Computed values

crystal & space group & case & theory & remark & result & experiment \\
\hline
NaAlP$_{2}$Se$_{6}$ & #5 & 2D sheet, 3 layers thick & HSE12 & - & ionization potential 6.89 eV & - \\
LiCo$_{6}$Ge$_{6}$ & #162 & $\mathrm{Sb_{Ge}}$ defect (site 3 of 3), 1/18 substitution & r²SCAN & - & substitution energy -0.12 eV & - \\
ScHfCoZn & P4mm & (110) surface, 4.5 Å film & PBEsol+DMFT & - & largest lasting moment of a d shell in the paramagnet 0.125 μB; largest instantaneous moment of a d shell 1.448 μB; mass enhancement of the quasiparticles 1.091 & - \\
SrSnSe$_{3}$ & #5 & - & MACE-MPA-0 (machine-learned potential) & - & volume 32.2 Å³ per atom & - \\
Cu$_{2}$CdHfS$_{4}$ & #42 & - & HSE & - & computed band gap 2.39 eV & - \\
Hg$_{3}$Se$_{2}$Te & #9 & - & GGA-PBEsol & - & lowest optical phonon at the zone centre (negative if imaginary) 20.24 cm⁻¹ & - \\
Ti$_{5}$Ga$_{2}$N$_{3}$ & #166 & neutral $\mathrm{V_{Ti}}$ defect (site 3 of 3), 40-atom cell, chemical potentials of the pure elements & HSE & doubtful: it includes the strain energy of another functional's geometry & defect formation energy 2.89 eV & - \\
NbNi$_{2}$Al & #194 & (11$\bar{2}$0) surface, film 10.0 angstroms in thickness & HSE & - & computed band gap 0.00 eV & bulk NbNi2Al (Fm-3m): band gap = 0 eV (a metal, no gap) \\
galena (PbS) & Fm-3m & N substituting for S, 1 in 16 & HSE & doubtful: it includes the strain energy of another functional's geometry & substitution energy 4.08 eV & - \\
LaScC & #59 & neutral $\mathrm{Sc_{i}}$ defect, 36-atom supercell & r²SCAN+SOC & - & density of states within about 0.4 eV of the Fermi level 0.743 states/eV per atom & - \\
Hf6NO & P-31c & - & r²SCAN+rVV10 & - & density of states within about 0.4 eV of the Fermi level 0.480 states/eV per atom & - \\
PtAuBi$_{2}$ & #166 & - & MS1 & - & density of states within about 0.4 eV of the Fermi level 0.415 states/eV per atom & - \\
RuRh$_{7}$ & #225 & neutral $\mathrm{V_{Ru}}$ defect, 32-atom supercell & BLYP & - & density of states within about 0.4 eV of the Fermi level 1.284 states/eV per atom & - \\
Ru5Pt4 & I4/mmm & Au substituting for Pt, 1 in 12 & MACE-MPA-0 (machine-learned potential) & - & substitution energy 0.97 eV & - \\
Mn$_{2}$Fe$_{3}$Co$_{2}$ & #12 & - & GGA-PBEsol & - & density of states within about 0.2 eV of the Fermi level 1.315 states/eV per atom; spin polarisation near the Fermi level 0.13 %; shear modulus (Hill average) 99.97 GPa; Young's modulus (Hill average) 260.7 GPa; largest spin moment on one atom 2.494 μB; Poisson's ratio (Hill average) 0.304 & - \\
MgLaCuZn & #216 & (110) surface, film 4.9 angstroms in thickness & HISS & - & density of states within about 0.2 eV of the Fermi level 0.289 states/eV per atom & - \\
LaScNi$_{2}$Ga$_{2}$ & #164 & (10$\bar{1}$0) surface, film 7.4 angstroms in thickness & SOGGA & doubtful: the cells may differ in a second way, such as a distortion that only some of them made, so their differences needn't come from the stated change & work function 3.11 eV & - \\
LiAl$_{4}$InS$_{4}$Se$_{4}$ & #111 & - & GGA-PBEsol & - & energy of formation -0.92 eV per atom & - \\
BaScP & #129 & (100) surface, film 10.5 angstroms in thickness & r²SCAN+SOC & - & work function 2.92 eV & - \\
WC-type NbN & - & $\mathrm{Sc_{Nb}}$ defect, 1/18 substitution & HSE & - & substitution energy 0.49 eV & - \\
phi-AgIn$_{2}$ & #140 & $\mathrm{Co_{Ag}}$ defect, 1/8 substitution & r²SCAN+rVV10 & doubtful: the k-mesh, or the interpolation on it, may be too coarse & density of states within about 0.4 eV of the Fermi level 0.399 states/eV per atom & - \\
ordered Ta$_{0.5}$Nb$_{0.5}$Ru$_{3}$ & #139 & neutral $\mathrm{V_{Nb}}$ defect, 32-atom supercell & HSE & - & density of states within about 0.4 eV of the Fermi level 0.872 states/eV per atom & - \\
FrLuS$_{2}$ & #166 & - & HSE & - & bulk modulus 45 GPa & - \\
ZrPdSn & #194 & (10$\bar{1}$0) surface, film 12.1 angstroms in thickness & HSE & - & computed band gap 0.00 eV & - \\
TiAl$_{5}$ & #12 & (010) surface, film 12.8 angstroms in thickness & r²SCAN & - & computed band gap 0.00 eV & - \\
MgCu$_{2}$In & #194 & - & PET-OMAD-S (machine-learned potential) & without LO-TO splitting & top optical phonon 264 cm⁻¹ & - \\
Cd$_{2}$Hg$_{3}$Zn$_{2}$Te$_{7}$ & #8 & neutral $\mathrm{V_{Te}}$ defect (site 2 of 7), 42-atom cell, chemical potentials of the pure elements & MACE-MPA-0 (machine-learned potential) & - & defect formation energy 1.04 eV & - \\
Ca6Ag16N & Im-3m & neutral Ag vacancy (6-fold site), 46-atom cell, from the pure elements & DFT-LDA & doubtful: it includes the strain energy of another functional's geometry & defect formation energy 1.03 eV & - \\
Y$_{4}$Ag$_{2}$ZnAl & #166 & - & HISS & - & density of states within about 0.2 eV of the Fermi level 0.484 states/eV per atom & - \\
Hf$_{2}$Ru & #123 & - & r²SCAN & - & lattice constant a 3.235 Å; lattice constant c 10.65 Å; density 13.65 g/cm³; mean distance to the nearest neighbour 2.849 Å; shortest distance between two atoms 2.797 Å & - \\
ZnGa4As4S & R3m & (11-20) surface, 4.0 Å film & mBEEF & doubtful: it includes the strain energy of another functional's geometry & surface energy 0.48 J/m² & - \\
CdB$_{2}$ & #191 & - & OFR2 & - & density of states within about 0.4 eV of the Fermi level 0.242 states/eV per atom & - \\